First-principles data

Calculations on hcp Hf (space group P6_3/mmc) with DFT-PBE yield an electronic density of states near the Fermi level (within about 0.2 eV) of 0.797 states/eV per atom, a mean Fermi velocity ⟨vF⟩ of 3.630 10⁵ m/s, a shear modulus (VRH average) of 56.56 GPa, a polycrystalline Young's modulus (Hill) of 144.6 GPa, an elastic stiffness c11 of 182.8 GPa and an elastic stiffness c12 of 70.36 GPa. As measured, it has a shear modulus of 56 GPa (hcp), a Young's modulus of 137 GPa (alpha, hcp, 293 K), a C11 of 181.1 GPa (α, hcp, single crystal, 298 K, adiabatic) and a C12 of 77.2 GPa (hcp, single crystal, 298 K, contains 4.1 mass% Zr).
With DFT-r2SCAN, we obtain for tetragonal PtRuHfSi2 (space group I-4m2) (remark: doubtful: it includes the strain energy of another functional's geometry) a ΔHf of -0.82 eV per atom.
With DFT-PBEsol, we obtain for rutile RuO2 (uniaxial strain ∥ [110]: +1.5%) an a-axis lattice constant of 4.502 Å, a cell parameter along the c axis of 3.073 Å, a mass per unit volume of 7.096 g/cm³, an average nearest-neighbor distance ⟨dNN⟩ of 1.943 Å, a min. Ru–1NN distance of 1.932 Å and a longest Ru–X distance (X = first-shell neighbor) of 1.981 Å. In experiments on unstrained RuO2 (tetragonal, P42/mnm), a = 4.51, c = 3.11 Å and the density is 6970 kg/m³, or 6.97 g/cm³ (298 K).
Calculations on tetragonal HfSiC2 (space group P-4m2) with PET-MAD-S 1.6 (machine-learned potential) yield a softest optical mode frequency at q = 0 (negative if unstable) of 247.5 cm^-1.
With DFT-PBEsol, we obtain for CsCl-type AlRu an electronic density of states near the Fermi level (within about 0.4 eV) of 0.749 states/eV per atom, a shear modulus (VRH average) of 114.7 GPa, a polycrystalline Young's modulus (Hill) of 293.3 GPa, an elastic stiffness c11 of 338.5 GPa, an elastic stiffness c12 of 161.7 GPa and an elastic stiffness c44 of 136.5 GPa. When it is measured, the shear modulus is 106 GPa (polycrystal, experimental column of Table 8) and the Young's modulus is 271 GPa (polycrystal, experimental column of Table 8).
With PET-OMat-S (machine-learned potential), we obtain for rhombohedral ordered In0.5Al0.5N (space group R3m) an average lattice thermal conductivity at 300 K of 75.10 W m-1 K-1, a κ_lat ⊥ c at 300 K of 78.99 W m-1 K-1, a lattice thermal conductivity κL along c at 300 K of 67.30 W m-1 K-1 and a direction-averaged lattice contribution to the thermal conductivity at 300 K with every element isotopically pure of 75.93 W m-1 K-1.
Calculations on rhombohedral RbN3 (space group R-3m) with DFT-PBEsol (remark: doubtful) yield a directionally averaged hole effective mass (harmonic mean) of 2.164 m_e.
Calculations on CsAu3Te2 (space group P-3m1) (on the lattice of CsAu3Se2) with DFT-PBEsol yield a directionally averaged hole effective mass (harmonic mean) of 0.314 m_e.
Calculations on Ba3Al3Si2GeH3 (space group R3) with DFT-PBEsol yield a polycrystalline longitudinal elastic wave velocity vl of 5.032 km s⁻¹, a transverse acoustic velocity vT in polycrystalline form of 3.110 km s⁻¹ and an elastic Debye temperature θD of 373.6 K.
With DFT-PBE, we obtain for gamma-MoC a volume of 10.4 Å3/atom.
With BLYP, we obtain for hexagonal Ti3Sb (space group P6_3/mmc) (remark: doubtful: it includes the strain energy of another functional's geometry) a ΔHf of -0.18 eV per atom.
Calculations on GaBP2 (space group P3m1) with PBEsol+D3 (remark: without LO-TO splitting) yield a maximum zone-center phonon frequency (no LO-TO splitting) of 713 cm^-1.